DFT results

At the SevenNet-0 (machine-learned potential) level, HfCu$_3$ (Pm$\bar{3}$m) shows an average volume per atom of 14.6 Å3/atom.
At the PET-MAD-S 1.6+D3(BJ) (machine-learned potential) level, CsCN (cesium cyanide) (Pmmn) shows an average volume per atom of 30.3 Å3/atom.
According to r2SCAN, AlB$_2$ (aluminum diboride) (P6/mmm) (+2.4% strain applied along the [11$\bar{2}$0] axis) has an average volume per atom of 8.6 Å3/atom.
At the PBEsol level, NaLiCdO$_2$ (C2/m) (+2.25% (001) biaxial strain) shows an average volume per atom of 13.3 Å3/atom.
At the r2SCAN level, In$_2$NAs (P$\bar{4}$m2) (-1.6% (001) biaxial strain) shows an average volume per atom of 21.1 Å3/atom.
At the vdW-DF3-opt1 level, Ag3Pd (Pm-3m) shows an average volume per atom of 16.3 Å3/atom.
According to MS0, ScAuO (P4/nmm) has an average volume per atom of 15.6 Å3/atom.
According to PBEsol, IrGa (Pnma) has an average volume per atom of 14.7 Å3/atom. As measured, IrGa (Pm-3m) has a volume of 13.55 Å³/atom (diffraction).
At the mBEEF level, BaAu$_2$Ga$_2$ (I4/mmm) (+1.5% strain applied along the [001] axis) shows an average volume per atom of 23.1 Å3/atom.
At the PBEsol level, Mn$_3$FeAu$_2$C$_2$ (Pm) shows an average volume per atom of 11.5 Å3/atom.
According to r2SCAN, BaY$_2$Se$_3$ (P$\bar{3}$m1) has an average volume per atom of 27.2 Å3/atom.
According to PET-MAD-S 1.6 (machine-learned potential), ZnSnSSe (R$\bar{3}$m) has an average volume per atom of 21.3 Å3/atom.
At the PET-OMAD-S+D3(BJ) (machine-learned potential) level, RbNa$_2$SbSeS$_3$ (Cm) shows an average volume per atom of 24.8 Å3/atom.
At the HSE06 level, BaIrRhB$_2$ (F222) shows an average volume per atom of 17.5 Å3/atom.
According to HSE06, Mn$_6$N (P$\bar{3}$1m) (-0.8% (0001) biaxial strain) has an average volume per atom of 9.4 Å3/atom.
According to MS0, Mg$_3$Cu$_2$In (P4/mmm) (+1.5% (001) biaxial strain) has an average volume per atom of 17.5 Å3/atom.
At the rVV10 level, Sn2Ge2SSe3 (Pm) (+2% biaxial strain in the (001) plane) shows an average volume per atom of 27.0 Å3/atom.
At the r2SCAN level, Ag$_2$PbSnCl$_6$ (R3) shows an average volume per atom of 28.0 Å3/atom.
According to PBEsol, BaSrNb$_2$O$_6$ (Fm$\bar{3}$m) has an average volume per atom of 13.3 Å3/atom.
At the TM level, Pd$_2$In$_3$ (P$\bar{3}$m1) (+1.2% strain applied along the [0001] axis) shows an average volume per atom of 19.7 Å3/atom.
According to B3PW91, HfMnCoGe (F$\bar{4}$3m) has an average volume per atom of 13.2 Å3/atom.
According to r2SCAN, NaLiTe (F-43m) has an average volume per atom of 27.8 Å3/atom. Experiment gives NaLiTe (Pnma) a volume of 25.07 Å³/atom (diffraction).
At the LDA level, In$_3$VO$_4$ (Imm2) shows an average volume per atom of 17.0 Å3/atom.
At the TM level, BaAgGa$_3$ (I$\bar{4}$m2) shows an average volume per atom of 22.0 Å3/atom.
According to HSE06, Ca$_2$NiAuN (P4/mmm) has an average volume per atom of 18.1 Å3/atom.
According to rSCAN, NaLiS (F$\bar{4}$3m) has an average volume per atom of 19.7 Å3/atom.
At the MS2 level, ScSH (P$\bar{6}$m2) shows an average volume per atom of 12.4 Å3/atom.
At the PET-MAD-S 1.6 (machine-learned potential) level, LaRhP (I4$_1$md) shows an average volume per atom of 20.7 Å3/atom.
At the PET-OMat-S (machine-learned potential) level, CuPN$_2$ (I$\bar{4}$2d) shows an average volume per atom of 9.8 Å3/atom.
According to HISS+SOC, Sr$_2$Mg$_2$HfScPd$_4$ (C222) has an average volume per atom of 23.2 Å3/atom.
At the GFN1-xTB (tight binding) level, ordered Ge$_{0.3}$Si$_{0.7}$ (R3m) (+1.5% (0001) biaxial strain) shows an average volume per atom of 23.1 Å3/atom.
At the TM level, YScIn$_2$N$_4$ (P2/m) (+1.2% (001) biaxial strain) shows an average volume per atom of 13.0 Å3/atom.